DFT results

(001) LuZrTe surface (P4/nmm)
functional: r2SCAN+rVV10
workfunction: 3.10 eV

omeiite (OsAs₂) (Pnnm), (101) facet
functional: r2SCAN+rVV10
workfunction: 5.03 eV

Li2PdSb (Fm-3m), (110) surface
functional: r2SCAN
workfunction: 3.75 eV

(001) LiIrSn₄ surface (I4/mcm)
functional: PBE
workfunction: 3.52 eV

(11-20) WOsB₄ surface (P-6m2)
functional: r2SCAN
workfunction: 4.86 eV

aluminum (Al), (110) facet
functional: PBE
workfunction: 3.98 eV
experimental value: work function 4.3 eV (fcc, (110) face, ultraviolet photoemission)

(100) CsCl-type lithium aluminide surface
functional: r2SCAN+rVV10
workfunction: 3.01 eV

(11-20) ThGa₂ surface (P6/mmm)
functional: PBE
workfunction: 4.04 eV

(0001) CaZnSi surface (P6₃/mmc)
functional: r2SCAN
workfunction: 1.55 eV

(111) HfIr₂Pt surface (P4/mmm)
functional: r2SCAN
workfunction: 4.99 eV

(100) LiBaNiGe surface (P2₁/m), no spin
functional: PBE
workfunction: 2.61 eV

(001) ThTa₈Ru surface (P4/nmm)
functional: r2SCAN
workfunction: 3.39 eV

(10-17) KZrSe₂ surface (R-3m)
functional: r2SCAN
workfunction: 2.19 eV

dinickel boride (Ni₂B) (I4/mcm), (112) facet, no spin
functional: PBE
workfunction: 4.86 eV

(101) Th₂Au surface (I4/mcm)
functional: r2SCAN
workfunction: 3.20 eV

(10-12) TiMoN₂ surface (P6₃/mmc)
functional: r2SCAN
workfunction: 4.18 eV

BaPt2As2 (P4/nmm), (102) surface
functional: r2SCAN
workfunction: 3.94 eV

(103) Ir₂Be surface (I4/mmm)
functional: PBE
workfunction: 5.42 eV

(110) LaPt surface (Pm-3m)
functional: r2SCAN
workfunction: 2.60 eV

platinum digermanide (PtGe₂) (Pnnm), (010) facet
functional: PBE
workfunction: 4.55 eV

B2 ScRh (Pm-3m), (110) surface
functional: r2SCAN
workfunction: 3.99 eV

(001) SrPdO₂ surface (P4/mmm)
functional: r2SCAN
workfunction: 1.90 eV

(001) ThGeS surface (I4/mmm)
functional: r2SCAN+rVV10
workfunction: 4.06 eV

(001) ZrRhZn surface (Cmcm)
functional: r2SCAN+rVV10
workfunction: 4.20 eV